First-principles data

ordered Cd₀.₅Hg₀.₅Se (P3m1) was studied in GGA-PBE, where its cell volume per atom equals 30.2 Å^3/atom.
Within GGA-PBE, Ga1 In1 O3 (R32) ((101̄0) biaxial strain, ε = -0.75%) is found to have a static ε_r of 15.5.
B2 W₀.₅Mo₀.₅ (relaxed from the CsCl structure type) was studied in EAM (force field), where its incompressibility equals 295 GPa.
Within SevenNet-0+D3(BJ) (machine-learned potential), Se1 Te1 W1 (R3m) is found to have a cell volume per atom of 22.5 Å^3/atom.
Within GGA-PBE, fcc Fe (Fm-3m) (remark: not the ground state) is found to have a magnetic moment per atom of 1.05 μ_B/atom. As measured, Fe (fcc, Fm-3m) has a saturation moment per atom of 2.5 μB (film, metastable fcc, epitaxial, high-spin, lattice constant 3.65 A).
Hf2 Pd4 Si7 V2 (I4/mmm) was studied in GGA-PBE, where its formation enthalpy equals -0.50 eV/atom.
Mn1 Se1 (R3̄m) (4 GPa) was studied in PET-OMat-S (machine-learned potential), where its cell volume per atom equals 18.3 Å^3/atom. In experiments on Mn1 Se1 (P63mc) at ambient pressure, the volume is 24.70 Å³/atom (diffraction).
wurtzite ZnS (P6₃mc) was studied in GW (G0W0 from PBE), where its theoretical minimum direct energy gap equals 3.439 eV. Experimentally, it has a band gap of 3.91 eV (2H, 2 K, gap at Gamma).